Computed values

Compound; Space group; Theory; Result; measured
Ca₃NBr₃; P2₁/m, No. 11; HSE06 hybrid DFT; "calculated min. direct gap 3.77 eV; calculated E_gap with SO coupling 3.76 eV"; -
Ti₃Sn₇O₂₀; Cmmm, No. 65; r2SCAN meta-GGA; calculated min. direct gap 2.20 eV; -
monoclinic germanium phosphide; -; HSE06 hybrid DFT; "calculated min. direct gap 1.74 eV; calculated E_gap with SO coupling 1.50 eV"; band gap = 0.9 eV
AgC6F5; P-1; HSE06 hybrid DFT; "calculated min. direct gap 4.11 eV; calculated E_gap with SO coupling 4.08 eV"; -
In₂GeTe; I-42d, No. 122; HSE06 hybrid DFT; calculated min. direct gap 0.40 eV; -
pyrite-type MgSe2; Pa-3; HSE06 hybrid DFT; "calculated min. direct gap 2.92 eV; mass density 4.49 g/cm³; formation energy with respect to competing phases -15 meV per atom"; -
Ag₃Cu₃P₂S₈; P1, No. 1; HSE06 hybrid DFT; calculated min. direct gap 2.50 eV; Ag1.5Cu1.5PS4 (alloy, Pmn21): band gap = 2.37 eV (diffuse reflectance)
Cs₂GaF₅; P4/mmm, No. 123; HSE06 hybrid DFT; calculated min. direct gap 7.97 eV; -